With GLLB-SC, we obtain for a 2D slab of ordered W0.5Mo0.5Se2 (+2.25% uniaxial strain along a shortest lattice vector, other dimensions held) a harmonic average of the effective mass of holes over crystal directions of 0.499 m_e. With PBE+D3(BJ), we obtain for ordered MoSSe0.25Te0.75 (#6) (-0.5% biaxial strain in the (001) plane) a harmonic average of the effective mass of holes over crystal directions of 2.565 m_e, a strain energy per atom of 0.769 meV atom⁻¹ and an average in-plane stress (tensile positive) of -1.066 GPa. With GGA-PBEsol, we obtain for CsCl-type TaW (remark: doubtful: it includes the strain energy of another functional's geometry) an energy relative to the Cmmm ordering of -36.63 meV atom⁻¹. Calculations on Cu2GeSe3 (Cm) with SevenNet-l3i5 (machine-learned potential) yield a volume per atom of 22.4 A^3/atom. Experiment gives Cu2GeSe3 (Cc) a volume of 21.48 Å³/atom (293 K, diffraction). Calculations on ordered Sn0.5Si0.5O2 (#20) (+0.8% uniaxial strain along [100]) with SevenNet-l3i5 (machine-learned potential) yield a strain energy per atom of 0.055 meV atom⁻¹ and a stress along the uniaxial loading direction (positive for tension) of 0.132 GPa. Calculations on ordered CuGa0.5Al0.5O2 (#164) (+1% biaxial strain in the (0001) plane) with GGA-PBE yield a unit-cell parameter a of 2.978 Å, a length of lattice vector c of 11.44 Å, a ρ_calc of 5.441 g/cm³, a mean nearest-neighbor separation of 1.899 Å, a shortest Cu nearest-neighbour distance of 1.870 Å and a longest Cu bond length in the first coordination shell of 1.875 Å. With GGA-PBE, we obtain for Hf3ZrCN3 (R3m) (+1% uniaxial strain along [0001], other dimensions held) a density of states within about 0.2 eV of the Fermi energy of 0.293 states/eV per atom, a strain energy per atom of 1.520 meV atom⁻¹ and a stress along the uniaxial loading direction (positive for tension) of 4.280 GPa. Calculations on alpha-germanium(II) sulfide with HSE yield a computed direct gap Eg,dir of 1.786 eV. Experimentally, it has a smallest direct gap of 1.6 eV (single crystal, room-temperature absorption).